How well do first-principles methods describe L12 Nb3Si?

### Volume
| source | value | notes |
|---|---|---|
| PET-OMat-S (machine-learned potential) | 17.06 Å³/atom | calculated |
| MACE-MPA-0 (machine-learned potential) | 16.55 Å³/atom | calculated |
| SevenNet-l3i5 (machine-learned potential) | 17.04 Å³/atom | calculated |
| DFT (LDA) | 16.27 Å³/atom | calculated |
| DFT (r2SCAN) | 16.7 Å³/atom | calculated |
| DFT-PBEsol | 16.3 Å³/atom | calculated |
| MS2 | 16.55 Å³/atom | calculated |
| PET-MAD-S 1.6 (machine-learned potential) | 16.82 Å³/atom | calculated |
| DFT-PBE | 16.8 Å³/atom | calculated |
| PET-OMAD-S (machine-learned potential) | 16.35 Å³/atom | calculated |
| vdW-DF-C09 | 16.48 Å³/atom | calculated |
| expt. | 18.79 Å³/atom | diffraction |

### Band gap
| source | value | notes |
|---|---|---|
| vdW-DF-C09 | 0.00 eV | calculated |
| DFT-PBE | 0.00 eV | calculated |
| DFT (LDA) | 0.00 eV | calculated |
| MS2 | 0.00 eV | calculated |
| DFT (r2SCAN) | 0.00 eV | calculated |
| DFT-PBEsol | 0.00 eV | calculated |
| expt. | 0 eV | Cu3Au type, a metal, no gap |

### Lattice constant a
| source | value | notes |
|---|---|---|
| DFT-PBEsol | 4.025 Å | calculated |
| DFT (r2SCAN) | 4.058 Å | calculated |
| DFT-PBE | 4.065 Å | calculated |
| expt. | 4.211 Å | cubic, Cu3Au type |
| expt. | 4.22 Å | diffraction |